We ran DFT-LDA on orthorhombic FeSe (Cmme) (uniaxial strain ∥ [010]: +1.5%) and found that its density of states within about 0.4 eV of the Fermi level is 0.628 states/eV per atom and its largest spin moment on one atom is 1.956 μB.

We ran MACE-MPA-0 (machine-learned potential) on orthorhombic HgBi2 (Fmmm) and found that its highest zone-centre vibration of the computed cell is 90.86 cm⁻¹.

When rhombohedral InGaO3 (R-3) (under biaxial strain of -2% in the (0001) plane) is calculated with DFT (PBE) (remark: without LO-TO splitting), the top optical phonon is 634 cm-1.

We ran DFT (PBE) on rhombohedral TiNbO4 (R-3m) and found that its density of states within about 0.2 eV of the Fermi level is 0.657 states/eV per atom, its spin polarisation near the Fermi level is 97.23 % and its largest spin moment on one atom is 0.489 μB.

We ran DFT (PBEsol) on tetragonal Ca2ScNbO6 (P4/mmm) (under an applied pressure of 4.5 GPa) and found that its volume is 12.4 Å³/atom.

When GaP is calculated with TASK, the mean electron mass is 0.30 m_e. When GaP (F-43m) is measured, the electron mass is 0.34 m_e (minimum on [100] axis, liquid-helium temperature).

We ran optB88-vdW on Cd4SeTe3 (R3m) (+2% biaxial strain in the (10-10) plane) and found that its energy relative to the unstrained cell is 4.609 meV/atom and its mean in-plane stress, positive in tension is 1.040 GPa.

When B1 SrTe (under biaxial strain of +3% in the (001) plane) is calculated with DFT (PBEsol), the static permittivity is 12.9.

When cubic Tl3NbSe4 (I-43m) (under biaxial strain of +2% in the (110) plane) is calculated with HSE06@PBE, the theoretical band gap is 2.54 eV.

We ran DFT (PBE) on tetragonal TiCu (P4/nmm) (under biaxial strain of -3% in the (001) plane) and found that its volume is 14.2 Å³/atom. Experimentally, unstrained TiCu (P4/nmm) has a volume of 14.22 Å³/atom (diffraction).

When Ta (Im-3m) (+2.4% uniaxial strain along [110], other dimensions held) is calculated with r2SCAN meta-GGA, the density of states within about 0.2 eV of the Fermi level is 1.300 states/eV per atom, the mean Fermi velocity is 5.927 10⁵ m/s, the energy relative to the unstrained cell is 9.571 meV/atom and the uniaxial stress, positive in tension is 6.907 GPa.

When rhombohedral In4GaP2As3 (R3m) is calculated with vdW-DF-C09, the energy of formation is -0.20 eV/atom.

We ran DFT (PBE) on Ti3Ta3Al2C4 (P3m1) and found that its volume is 13.1 Å³/atom.

When orthorhombic Pb2BiTaO6 (Amm2) (under biaxial strain of -1% in the (001) plane) is calculated with MACE-MPA-0 (machine-learned potential), the energy relative to the unstrained cell is 1.275 meV/atom and the mean in-plane stress, positive in tension is -1.163 GPa.

When orthorhombic TiSiO4 (Cmmm) is calculated with DFT-LDA, the hole mass (harmonic mean over directions) is 1.727 m_e, the shear modulus (Hill average) is 154.7 GPa and the Young's modulus (Hill average) is 391.0 GPa.

When hexagonal In2CO3 (P63/mcm) is calculated with rSCAN, the volume is 15.8 Å³/atom.